Computed values

Formula; Space group; System; measured; Theory; Result
CdSnS3; R-3; on the lattice of ZnSnS3; -; DFT (LDA); calculated lowest direct band-gap energy E_dir 0.623 eV
ScPtBi; F-43m; -; -; revM06; calculated lowest direct band-gap energy E_dir 0.369 eV
Ba2ZnO3; Pnma, #62; on the lattice of Sr2ZnO3; -; r2SCAN50; calculated lowest direct band-gap energy E_dir 7.534 eV
SrSiF6; R-3, #148; -; -; r2SCAN+D3(BJ)-ATM; calculated lowest direct band-gap energy E_dir 8.791 eV
BeInAlSe4; I-4, #82; -; -; DFT (r2SCAN); calculated lowest direct band-gap energy E_dir 2.153 eV
HfRhAs; F-43m, #216; on the lattice of TiRhAs; -; hybrid DFT (HSE06); calculated lowest direct band-gap energy E_dir 1.842 eV
Ga2AlB2As5; R3m, #160; -; -; DFT (LDA); calculated lowest direct band-gap energy E_dir 0.213 eV
cubic perovskite SrSiO3; -; -0.8% uniaxial strain along [110]; -; hybrid DFT (HSE06); calculated lowest direct band-gap energy E_dir 5.380 eV
LaLuO3; P3m1, #156; at 3 GPa; LaLuO3 (Pnma): optical gap = 5.6 eV (at an unstated temperature, on a single crystal); HSE06@PBE; calculated lowest direct band-gap energy E_dir 6.433 eV
CdZn4S2Te3; R3m, #160; -; -; DFT-PBEsol; calculated lowest direct band-gap energy E_dir 0.402 eV
kesterite Ag2ZnSiS4; -; +1.6% uniaxial strain along [110]; unstrained Ag2ZnSiS4 (Pc): optical gap = 3.28 eV (at an unstated temperature, by diffuse reflectance spectroscopy); HISS; "calculated lowest direct band-gap energy E_dir 3.590 eV; ΔE vs. the undeformed cell 1.052 meV atom⁻¹; uniaxial stress (tension positive) 0.999 GPa"
SrIn2P2; R-3m; -; -; CAM-B3LYP; calculated lowest direct band-gap energy E_dir 3.116 eV
ZrSSe; P3m1, #156; -; -; rev-vdW-DF2; calculated lowest direct band-gap energy E_dir 1.194 eV
MgZrIrTl; F-43m; -; -; evGW0@r2SCAN; calculated lowest direct band-gap energy E_dir 1.126 eV
Hg2Cd4SeTe5; P3m1, #156; on the lattice of Hg2Zn4SeTe5; -; B3PW91; calculated lowest direct band-gap energy E_dir 0.885 eV
CdCN2; I-42d, #122; -; -; hybrid DFT (HSE06); calculated lowest direct band-gap energy E_dir 4.131 eV
Li6PO5I; F-43m, #216; -; -; rSCAN; calculated lowest direct band-gap energy E_dir 6.129 eV
Be2CuAlTe4; I-42m, #121; at 3 GPa; -; hybrid DFT (HSE06); calculated lowest direct band-gap energy E_dir 2.383 eV
Ag2HgSnS4; I-42m, #121; -; Ag2HgSnS4 (wurtzite-stannite, Pmn21): band gap = 1.32 eV; MS0; calculated lowest direct band-gap energy E_dir 0.197 eV
Zn2SiO4-II; -; at 9 GPa; Zn2SiO4 (willemite, R-3) at ambient pressure: band gap = 5.4 eV; hybrid DFT (HSE06); calculated lowest direct band-gap energy E_dir 5.037 eV
Rb3ClBr2; P-3m1, #164; on the lattice of Cs3ClBr2; -; hybrid DFT (HSE06); calculated lowest direct band-gap energy E_dir 5.105 eV
Ga3BN2P2; P-4m2, #115; on the lattice of Al3BN2P2; -; HISS; calculated lowest direct band-gap energy E_dir 1.695 eV
rock-salt BaO; Fm-3m; at 4 GPa; BaO (NaCl type, Fm-3m) at ambient pressure: smallest direct gap = 3.98 eV (single crystal, 2 K, direct gap at X point); HSEsol; calculated lowest direct band-gap energy E_dir 3.054 eV
Na3PSe4; Pmn2_1, #31; -; -; hybrid DFT (HSE06); calculated lowest direct band-gap energy E_dir 2.939 eV
HfZrO4; Pmmn, #59; +2.25% shear strain between [010] and [100]; -; hybrid DFT (HSE06); calculated lowest direct band-gap energy E_dir 5.858 eV
Ra2CdSeO6; Fm-3m, #225; -; -; hybrid DFT (HSE06); "calculated lowest direct band-gap energy E_dir 1.449 eV; G_VRH 55.98 GPa; VRH Young's modulus 145.5 GPa; elastic stiffness coefficient c11 173.1 GPa; elastic stiffness coefficient c12 95.28 GPa; elastic stiffness coefficient c44 71.46 GPa"
WSTe; P-3m1; +0.8% biaxial strain in the (0001) plane; -; LDA (VWN); calculated lowest direct band-gap energy E_dir 1.375 eV
Cs2KInBr4; P2/m, #10; at 6 GPa; -; HISS; calculated lowest direct band-gap energy E_dir 3.406 eV
MgZn3S3Se; R3m, #160; -; -; TASK; calculated lowest direct band-gap energy E_dir 3.344 eV
Ra3SrO4; Cmmm, #65; -; -; optB86b-vdW; calculated lowest direct band-gap energy E_dir 1.798 eV
Mg3Cd2ZnO6; Amm2, #38; -; -; hybrid DFT (HSE06); "calculated lowest direct band-gap energy E_dir 2.760 eV; hole conductivity effective mass (directional harmonic mean) 2.037 m_0"
RbInTe2; I4/mcm, #140; -; -; DFT (r2SCAN); calculated lowest direct band-gap energy E_dir 1.725 eV